| Crystal | Symmetry | System | Functional | Remark | Result | measured |
|---|---|---|---|---|---|---|
| rhombohedral ZnIn2S4 | - | - | DD-RSH-CAM | - | theoretical smallest direct gap 1.525 eV | band gap = 2.86 eV (single crystal, optical absorption at room temperature) |
| LiScC | F-43m | - | GW (G₀W₀@r²SCAN) | - | theoretical band gap 1.67 eV | - |
| AuBiIn | F-43m | - | rSCAN | - | theoretical band gap 0.00 eV | - |
| AuAg2 | C2/m | -2.25% biaxial strain in the (001) plane | hybrid DFT (HSE06) | - | volume 17.3 Å³/atom | - |
| VNi | P2_1/m | +0.8% uniaxial strain along [010] | DFT (LDA) | - | density of states within about 0.2 eV of the Fermi level 1.247 states/eV per atom; mean Fermi velocity 2.484 10⁵ m/s; energy relative to the unstrained cell 0.748 meV/atom; uniaxial stress, positive in tension 2.548 GPa | - |
| ZrTiCu | Imma | - | PET-OMAD-S (machine-learned potential) | without LO-TO splitting | highest zone-center phonon frequency 280 cm-1 | - |
| In2B2NSb3 | P3m1 | - | DFT-PBEsol | - | lowest optical phonon at the zone centre (negative if imaginary) 26.92 cm⁻¹ | - |
| RbMgAuS2 | Cmme | - | DFT (r2SCAN) | - | density 4.765 g/cm³; mean distance to the nearest neighbour 2.573 Å; lattice constant a 6.367 Å; lattice constant b 13.88 Å; lattice constant c 5.850 Å; mean distance from the S site to its 3 nearest neighbours 2.432 Å | - |
| L12 HfPt3 | Pm-3m | - | rSCAN | - | formation energy -1.13 eV/atom | HfPt3 (P63/mmc): formation enthalpy = -513 kJ/mol (298 K) |
| Zr3V3N4 | R32 | - | PET-OMAD-S (machine-learned potential) | - | bulk modulus 226 GPa | - |
| RhPt3 | Pm-3m | - | LDA (VWN) | - | theoretical band gap 0.00 eV | - |
| Mg2Ga2Se3Te2 | P-3m1 | on the lattice of Mg2Al2Se3Te2 | B1WC | - | theoretical band gap 1.86 eV | - |
| CsRb2KH4 | P4/mmm | - | DFT-PBEsol | - | transverse speed of sound in a polycrystal 1.798 km/s; elastic Debye temperature 198.2 K | - |
| Al4P3As | R3m | at 2 GPa | DFT (r2SCAN) | without LO-TO splitting | highest zone-center phonon frequency 477 cm-1 | - |
| PtSb2 | Pnnm | - | PET-OMAD-S (machine-learned potential) | - | lowest optical phonon at the zone centre (negative if imaginary) 65.81 cm⁻¹ | - |
| Na2LaO6I | R-3 | +2% biaxial strain in the (11-20) plane, other dimensions held | DD-PBE0 | - | theoretical band gap 5.54 eV | - |
| ScZnAlO4 | R3m | +2.4% uniaxial strain along [0001], other dimensions held | rigid-ion Morse (force field) | - | energy relative to the unstrained cell 5.282 meV/atom; uniaxial stress, positive in tension 6.503 GPa | - |
| Ti3NbNi2 | P4/mmm | - | PET-OMat-S (machine-learned potential) | - | formation energy -0.23 eV/atom | - |
| WRuAg2 | Ama2 | - | DFT (r2SCAN) | doubtful | electron-phonon coupling constant λ 0.366; electrons' mean free path at 300 K 4.547 nm | - |
| Sc2GeO5 | Cmc2_1 | - | DFT-PBEsol | - | formation energy -2.85 eV/atom | - |
| α-SnS | Pnma | at 1 GPa | DFT (r2SCAN) | without LO-TO splitting | highest zone-center phonon frequency 294 cm-1 | - |
| RbTaO3 | Pm-3m | - | DFT (r2SCAN) | - | theoretical band gap 2.47 eV | - |
| Mo2Pt2Se7Te | P3m1 | on the lattice of Zr2Pt2Se7Te | r²SCAN+rVV10 | doubtful: two programs disagree under rVV10 | density of states within about 0.4 eV of the Fermi level 0.366 states/eV per atom; spin polarisation near the Fermi level 78.09 %; largest spin moment on one atom 1.990 μB | - |
| CuCdAlS3 | Cm | -2% biaxial strain in the (001) plane | hybrid DFT (HSE06) | - | lattice constant a 12.62 Å; lattice constant b 3.773 Å; lattice constant c 5.676 Å; density 4.067 g/cm³; mean distance to the nearest neighbour 2.294 Å; shortest distance from Cd to its first shell of neighbours 2.493 Å | - |